Simulation summary

Compound; Symmetry; Case; Method; Remark; Highest phonon wavenumber at q = 0 (without LO–TO splitting) [1/cm]; observed
ordered Ge₀.₂₅Si₀.₇₅; P3m1, trigonal; +2% biaxial strain in the (10-10) plane; PET-OMat-S (machine-learned potential); without LO-TO splitting; 472; Ge0.25Si0.75 (diamond-type random alloy, Fd-3m): highest zone-centre phonon = 502 cm⁻¹ (film, 300 K, Raman scattering)